crystal	symmetry	case	observed	method	remark	result
GaIn3S6	R3	uniaxial strain ε = -0.75% along [11-20]	-	DFT (PBE)	doubtful: the gap is so narrow that the bands may be inverted	conduction-band effective mass 0.06 m0
FeNiB2	Cm	-	-	MACE-MPA-0 (machine-learned potential)	-	formation energy per atom -0.29 eV per atom
InAlO3	R-3	-	-	SevenNet-0 (machine-learned potential)	-	formation energy per atom -2.27 eV per atom
VLa2Ge6	C2/m	-	-	DFT (PBE)	-	maximum spin magnetic moment on a single atom 1.270 μ_B
Pt2Hf3Si3	Cmcm	-	-	DFT (r2SCAN)	-	DOS near EF (about ±0.4 eV) 0.373 states/eV per atom
In3AlO6	R3	-	-	DFT (PBE)	-	c33 229.2 GPa; c44 65.63 GPa; Voigt-Reuss-Hill Poisson ratio ν_VRH 0.307; polycrystalline longitudinal elastic wave velocity vl 6.328 km/s; transverse acoustic velocity vT in polycrystalline form 3.339 km/s; θD from elastic constants 485.9 K
HfFe2BaO6	R3	-	-	SCAN	-	hole effective mass (harmonic mean over directions) 1.898 m0; maximum spin magnetic moment on a single atom 3.968 μ_B
Pt4PdNi3Si8	Pm	-	-	DFT (LDA)	-	theoretical Eg 0.00 eV
PtSnSe4	P-3m1	-	-	r2SCAN+rVV10	-	atomic volume 23.8 A^3/atom
GaInSb2	Cm	-	-	DFT (PBEsol)	-	density 5.620 g/cc; average nearest-neighbor distance 2.694 Å
HfRu2NiSi4	Pm	+1% uniaxial strain along [001]	-	LDA (VWN)	-	DOS near EF (about ±0.2 eV) 0.342 states/eV per atom
Cd2Y2RbKAs4	Cm	+1.5% (001) biaxial strain	-	PET-OMAD-S+D3(BJ) (machine-learned potential)	-	energy relative to the unstrained structure 2.866 meV/atom; ⟨σ∥⟩ (tension positive) 1.161 GPa
CuPt-ordered Ga2SbAs	R3m	-	-	rSCAN	-	DOS near EF (about ±0.2 eV) 0.017 states/eV per atom
NaTa3O8	Pmmn	+2.4% uniaxial strain along [010]	unstrained NaTa3O8 (Ibam): volume = 11.05 Å³/atom (diffraction)	SevenNet-0+D3(BJ) (machine-learned potential)	-	atomic volume 14.4 A^3/atom
TiBaO3	C222_1	-	TiBaO3 (tetragonal, P4mm): smallest direct gap = 3.13 eV (single crystal, 298 K, from k^2 extrapolation, optical absorption edge)	LAK	-	theoretical smallest valence-to-conduction band gap at the same k-point 2.622 eV
TiWO4	Cmmm	uniaxial strain ε = +1.2% along [100]	-	DFT (PBE)	-	distance from oxygen to the furthest atom in its first coordination sphere 2.032 Å; average transverse strain -0.234 %
Mo2Sn2S7Se	P3m1	-	-	PBE+D3(BJ)	-	a 3.368 Å; lattice constant c 24.13 Å; density 5.133 g/cc; average nearest-neighbor distance 2.515 Å; minimum distance from Mo to its nearest neighbors 2.454 Å; distance from molybdenum to the furthest atom in its first coordination sphere 2.456 Å
Sb3N5	Cmcm	-	-	revPBE	-	theoretical Eg 0.36 eV
Cr7W6	R-3m	-	-	DFT (LDA)	-	DOS near EF (about ±0.4 eV) 1.072 states/eV per atom
Zn3HgSe2Te2	P3m1	+3% (0001) biaxial strain	-	PBEsol+D3(BJ)	-	energy relative to the unstrained structure 12.22 meV/atom; ⟨σ∥⟩ (tension positive) 2.331 GPa
MnIr	P4/mmm	uniaxial strain ε = +1.5% along [110]	-	DFT (PBE)	doubtful	maximum spin magnetic moment on a single atom 1.206 μ_B
AlIn4P5	I-4	-	-	PW91	-	formation energy per atom -0.33 eV per atom
Ti2N2O	Cmc21	-4.5% uniaxial strain along [100]	-	PET-OMat-S (machine-learned potential)	-	atomic volume 16.4 A^3/atom
GaBSb2	R3m	-	-	DFT (r2SCAN)	doubtful	DOS near EF (about ±0.2 eV) 0.024 states/eV per atom
WP	P-6m2	at 2.5 GPa	-	DFT (PBEsol)	-	DOS near EF (about ±0.2 eV) 0.373 states/eV per atom; average Fermi velocity 6.956 10⁵ m/s
Al4Ni3Pt	P4/mmm	uniaxial strain ε = -1.5% along [110]	-	DFT (PBE)	-	theoretical Eg 0.00 eV
AlInSiGeO7	P1	-	-	B3LYP	-	theoretical Eg 4.86 eV
La2BeAs2Te	P-6m2	-	-	PW91	-	conduction-band effective mass 0.71 m0
ThO2	I4_1/amd	-	ThO2 (Fm-3m): band gap = 5.5 eV (approximate)	DFT (PBEsol)	-	theoretical Eg 3.02 eV
Ag3Ni	Pm-3m	-	-	DFT (PBEsol)	-	formation energy per atom 0.19 eV per atom
PbPTe3	P2_1/c	-	-	DFT (PBEsol)	-	average distance from the Te site to its first coordination shell 2.493 Å
SnGeO4	P2/c	+1% (001) biaxial strain	-	WC	-	conduction-band effective mass 0.16 m0